Formula & Space group & System & Theory & Remark & Highest zone-center phonon frequency [cm⁻¹] & experiment \\
\hline
C5Si2Ta2Ti & P3m1 & - & GGA-PBEsol & without LO-TO splitting & 760 & - \\
Br6Pb2Sn & R-3m & - & r²SCAN+rVV10 & without LO-TO splitting & 160 & - \\
Ca2SrTi2O7 & I4/mmm & on the lattice of Ca2SrHf2O7 & r²SCAN+D3(BJ) & without LO-TO splitting & 646 & - \\
Hf2S (dihafnium sulfide) & P63/mmc & - & HSE & without LO-TO splitting & 326 & - \\
fluorite-type CoSi2 & Fm-3m & +6.75% shear strain between [110] and [001] & r²SCAN & without LO-TO splitting & 365 & - \\
scheelite-type calcium tungsten oxide & - & +3% uniaxial strain along [001] & SevenNet-l3i5 (machine-learned potential) & without LO-TO splitting & 852 & unstrained CaWO4 (I41/a): highest zone-centre phonon 910 cm⁻¹ (spontaneous Raman) \\
MnTe4Ti & P-3m1 & at 1 GPa & rVV10 & without LO-TO splitting & 265 & - \\
GaInO7Zn4 & P63/mmc & +3% uniaxial strain along [1-100] & GGA-PBEsol & without LO-TO splitting & 614 & - \\
TiN (titanium mononitride) & P-62m & - & r²SCAN & without LO-TO splitting & 713 & - \\
CsScTe2 & R-3m & - & GGA-PBEsol & without LO-TO splitting & 233 & - \\
AuCaGe & P-6m2 & - & HSE & without LO-TO splitting & 197 & - \\
Cd2S3Zn & P63mc & - & Stillinger-Weber (force field) & without LO-TO splitting & 443 & - \\